formula & space group & case & experimental value & functional & remark & result \\
\hline
MgAu$_{5}$As & P4/mmm, No. 123 & - & - & DFT (r2SCAN) & - & a-axis length 4.136 Å; unit-cell edge length c 7.602 Å \\
Mg$_{2}$SiO$_{4}$ & Fd$\bar{3}$m, No. 227 & Sn-on-Mg substitution, 1-in-16 replacement & - & hybrid DFT (HSE06) & - & a-axis length 8.144 Å; mean dopant–neighbour distance over the 6 closest atoms 2.310 Å; change in cell volume per atom 3.166 % \\
SrBiFeTiO$_{6}$ & R3, No. 146 & F-on-O substitution (next to 1 Fe and 1 Ti), 1-in-24 replacement & - & DFT (r2SCAN) & not the ground state & a-axis length 5.611 Å; unit-cell edge length c 13.72 Å; mean dopant–neighbour distance over the 2 closest atoms 2.142 Å; change in cell volume per atom 0.765 % \\
LuNbSi & P4/nmm, No. 129 & - & - & DFT (r2SCAN) & - & a-axis length 3.961 Å; unit-cell edge length c 7.532 Å; crystal density 8.318 g cm⁻³; nearest-neighbor distance averaged over all atoms 2.791 Å; avg. distance from Lu to its 5 NNs 2.923 Å \\
post-perovskite MgGeO3 & Cmcm & - & MgGeO3 (ilmenite, R-3): density 4.97 g/cm³ & hybrid DFT (HSE06) & - & a-axis length 2.805 Å; lattice parameter b 9.333 Å; unit-cell edge length c 6.920 Å; crystal density 5.314 g cm⁻³; nearest-neighbor distance averaged over all atoms 1.925 Å; avg. distance from Ge to its 6 NNs 1.900 Å \\
D022 VPt$_{3}$ & - & Cr-on-vanadium substitution, 1-in-9 replacement & - & DFT (r2SCAN) & - & a-axis length 3.866 Å; unit-cell edge length c 7.886 Å; mean dopant–neighbour distance over the 12 closest atoms 2.767 Å; change in cell volume per atom 0.006 % \\
Sc2Pd & Fd-3m & Mg substituting for Sc (14-fold site), 1 in 16 & - & DFT (r2SCAN) & - & a-axis length 12.43 Å; mean dopant–neighbour distance over the 2 closest atoms 2.907 Å; change in cell volume per atom -0.415 % \\
Mg$_{3}$Zn$_{4}$S$_{7}$ & Cm, No. 8 & - & - & DFT (r2SCAN) & - & a-axis length 12.91 Å; lattice parameter b 3.886 Å; unit-cell edge length c 11.70 Å \\
CdHg$_{2}$Te$_{3}$ & Pm, No. 6 & Au-on-Cd substitution (site 1 of 2), 1-in-4 replacement & - & DFT (r2SCAN) & - & a-axis length 7.969 Å; lattice parameter b 4.614 Å; unit-cell edge length c 11.38 Å; mean dopant–neighbour distance over the 4 closest atoms 2.728 Å; change in cell volume per atom -1.656 % \\
cubic Laves phase TaCo$_{2}$ & - & Pt-on-Ta substitution, 1-in-8 replacement & - & DFT (r2SCAN) & - & a-axis length 6.739 Å; mean dopant–neighbour distance over the 16 closest atoms 2.792 Å; change in cell volume per atom -0.717 % \\
Ga$_{7}$AlTe$_{2}$Se$_{6}$ & P3m1, No. 156 & Cd-on-Ga substitution (site 3 of 7), 1-in-28 replacement & - & r²SCAN+D3(BJ) & - & a-axis length 3.856 Å; unit-cell edge length c 32.36 Å; mean dopant–neighbour distance over the 4 closest atoms 2.594 Å; change in cell volume per atom 0.142 % \\
YbPdTl & P31m, No. 157 & In-on-Tl substitution, 1-in-9 replacement & - & DFT (r2SCAN) & - & a-axis length 7.729 Å; unit-cell edge length c 3.876 Å; mean dopant–neighbour distance over the 4 closest atoms 2.794 Å; change in cell volume per atom -0.251 % \\
TaRuCoAl & F$\bar{4}$3m, No. 216 & Ga-on-Al substitution, 1-in-8 replacement & - & DFT (r2SCAN) & - & a-axis length 6.060 Å; mean dopant–neighbour distance over the 8 closest atoms 2.636 Å; change in cell volume per atom -0.001 % \\
stannite Cu$_{2}$HgSnSe$_{4}$ & I$\bar{4}$2m, No. 121 & Ti-on-Cu substitution, 1-in-8 replacement & - & DFT (r2SCAN) & - & a-axis length 5.893 Å; unit-cell edge length c 11.70 Å; mean dopant–neighbour distance over the 4 closest atoms 2.445 Å; change in cell volume per atom 2.862 % \\
TiMnRh2 & P4/mmm & - & - & DFT-PBEsol & - & a-axis length 3.075 Å; unit-cell edge length c 5.937 Å; crystal density 9.131 g cm⁻³; nearest-neighbor distance averaged over all atoms 2.625 Å; minimum nearest-neighbour distance 2.618 Å \\
MoMnCo$_{2}$ & P4/mmm, No. 123 & - & - & DFT-PBEsol & - & a-axis length 3.554 Å; unit-cell edge length c 3.591 Å \\
CoPtZn$_{2}$ & P4/mmm, No. 123 & - & - & DFT (r2SCAN) & - & a-axis length 3.842 Å; unit-cell edge length c 3.607 Å \\
MgSe & Pmmn & S substituting for Se (site 2 of 2), 4.17% S & - & hybrid DFT (HSE06) & - & a-axis length 4.219 Å; lattice parameter b 12.96 Å; unit-cell edge length c 6.203 Å; mean dopant–neighbour distance over the 4 closest atoms 2.477 Å; change in cell volume per atom -0.525 % \\
TaNi$_{6}$Zn & P4/mmm, No. 123 & Sn-on-Ta substitution, 1-in-4 replacement & - & DFT (r2SCAN) & - & a-axis length 3.615 Å; unit-cell edge length c 7.063 Å; mean dopant–neighbour distance over the 12 closest atoms 2.584 Å; change in cell volume per atom 0.684 % \\
BaB2PbO6 & R-3 & P substituting for O, 1 in 24 & - & hybrid DFT (HSE06) & - & a-axis length 5.143 Å; unit-cell edge length c 18.35 Å; mean nearest-neighbor distance d$_{NN}$ of the dopant site 1.926 Å; change in cell volume per atom 2.627 % \\
Ca$_{2}$ZnNAs & P4/mmm, No. 123 & Sn-on-As substitution, 1-in-6 replacement & - & DFT (r2SCAN) & - & a-axis length 4.935 Å; unit-cell edge length c 3.868 Å; mean dopant–neighbour distance over the 12 closest atoms 3.304 Å; change in cell volume per atom 1.960 % \\
ZrRh$_{2}$Cu & P4/mmm, No. 123 & Pt-on-Cu substitution, 1-in-8 replacement & - & DFT (r2SCAN) & - & a-axis length 4.007 Å; unit-cell edge length c 3.702 Å; mean dopant–neighbour distance over the 12 closest atoms 2.787 Å; change in cell volume per atom 0.697 % \\
SrPt3Al2 & P6/mmm & - & a = 5.663, c = 3.894 Å (293 K, diffraction) & DFT (r2SCAN) & - & a-axis length 5.679 Å; unit-cell edge length c 3.918 Å \\
Y$_{2}$Pd$_{4}$CuGa$_{3}$ & C222, No. 21 & Ag-on-Pd substitution (site 2 of 3), 1-in-12 replacement & - & DFT (r2SCAN) & - & a-axis length 5.712 Å; lattice parameter b 5.699 Å; unit-cell edge length c 11.09 Å; mean dopant–neighbour distance over the 8 closest atoms 2.710 Å; change in cell volume per atom 0.721 % \\